Simulation summary

[r²SCAN] Br3 Li6 N1 in #164: volume = 16.1 Å³/atom; vs lab value: Br3 Li6 N1 (Fm-3m): volume 17.59 Å³/atom (diffraction)